In experiments on unstrained C4H16B5NO11 (P1), the volume is 9.50 Å³/atom (120 K, diffraction). r2SCAN+D3(BJ) predicts that C4H16B5NO11 in P1, #1 (-1.5% biaxial strain in the (001) plane) has a V/N of 9.0 A^3/atom.
HSE06+D3 predicts that GaInN2 in P-3m1, #164 has a V/N of 12.9 A^3/atom.
CHGNet 0.3.0 (machine-learned potential) predicts that Si2CGe in Pmc21 (remark: doubtful: it relaxed to a cell whose proportions differ from the given one's by over 8%) has a V/N of 14.9 A^3/atom.
Experimentally, Ba3Te2O9 (P63/mmc) has a volume of 15.19 Å³/atom (diffraction). HSE06 gives Ba3Te2O9 in R-3m, #166 a V/N of 14.4 A^3/atom.
r2SCAN predicts that BeCd3S4 in I-42m, #121 (+2% uniaxial strain along [110]) has a V/N of 22.2 A^3/atom.
r2SCAN gives In4GaAlN3As3 in Cm (at 5 GPa) a V/N of 18.6 A^3/atom.
PBE+U predicts that K2CrSi3O9 in P1, #1 has a V/N of 14.6 A^3/atom.
HSE06 predicts that LuScCu2O2Se2 in P4mm, #99 (at 20 GPa) has a V/N of 13.2 A^3/atom.
Experiment gives C10H10FeN4O10 (P-1) at ambient pressure a volume of 10.39 Å³/atom (298 K, diffraction). rVV10 gives C10H10FeN4O10 in P-1, #2 (at 3 GPa) a V/N of 8.7 A^3/atom.
HSE06 gives SnSiO4 in R3m (remark: doubtful: the cells may differ in a second way, such as a distortion that only some of them made, so their differences needn't come from the stated change) a V/N of 19.3 A^3/atom.
PET-OMat-S+D3(BJ) (machine-learned potential) gives Pb5ZnSTe5 in P3m1, #156 a V/N of 39.4 A^3/atom.
SevenNet-0 (machine-learned potential) gives Cu6GaSb in Pmm2, #25 a V/N of 13.7 A^3/atom.